| Compound | Space group | Case | observed | Functional | Cell volume per atom [Å³/atom] |
|---|---|---|---|---|---|
| NbZrHfTe6 | P3m1, trigonal | - | - | rVV10 | 30 |
| ZnScMg2 | F-43m, cubic | - | - | DFT-r2SCAN | 20 |
| ordered Ga0.5Al2.5N2P | P3m1, trigonal | pressure: 3 GPa | - | PET-OMAD-S (machine-learned potential) | 13 |
| Mg2PdH4 | I4/mmm | - | - | DFT (LDA) | 9 |
| elemental phosphorus (P) | R-3m, rhombohedral | pressure: 4 GPa | P (Cmce) at ambient pressure: volume = 19.03 Å³/atom (293 K, diffraction) | PET-OMat-S+D3(BJ) (machine-learned potential) | 18 |
| ordered ScIn0.5Ga0.5S3 | Pm, monoclinic | - | - | r2SCAN+rVV10 | 24 |
| GeSi8C | R3m, rhombohedral | pressure: 16 GPa | - | SG4 | 16 |
| Hf2SnSe6 | P-3m1 | +1% biaxial strain in the (0001) plane | - | DFT (LDA) | 24 |
| CuCaTeF | P4/nmm, tetragonal | -1.5% (001) biaxial strain | - | DFT (LDA) | 18 |
| Ta10MoW | C2/m | +0.75% biaxial strain in the (001) plane | - | PET-MAD-S 1.6 (machine-learned potential) | 18 |
| InMgSrBa | F-43m, cubic | - | - | DFT-PBEsol | 35 |
| ordered W0.75Mo0.25S0.75Se1.25 | P3m1, trigonal | pressure: 4.5 GPa | - | PET-MAD-S 1.6+D3(BJ) (machine-learned potential) | 18 |
| Be2Zn3S4Se | I-4m2 | - | - | PET-OMat-S (machine-learned potential) | 18 |
| LuYNaF7 | Amm2, orthorhombic | - | - | DFT-PBEsol | 16 |
| GaAuYMg | F-43m, cubic | uniaxial strain ε = -1% along [110] | - | r2SCAN+SOC | 20 |
| TaZn2Si | P4/mmm | - | - | r2SCAN+D3(BJ)-ATM | 14 |
| ordered AgGaS1.5Te0.5 | C2, monoclinic | -0.75% (010) biaxial strain | - | OFR2 | 23 |
| BaB2ZrS3O3 | P1 | - | - | SCAN+rVV10 | 17 |
| ZnCu2Zr | Fm-3m, cubic | - | volume = 14.75 Å³/atom (diffraction) | DFT-PBEsol | 14 |
| MgCa5 | P-6m2, hexagonal | - | - | HSEsol+SOC | 40 |
| LiCuInGaTe4 | I-4 | - | - | DFT-PBEsol | 29 |
| SnAu2Mg | P4/mmm, tetragonal | - | - | DFT-PBEsol | 19 |
| IrNiRu2Sr2As4 | C222, orthorhombic | -3.6% (010) biaxial strain | - | DFT-r2SCAN | 19 |
| InTiHf | P4/nmm, tetragonal | - | - | PET-OMat-S (machine-learned potential) | 22 |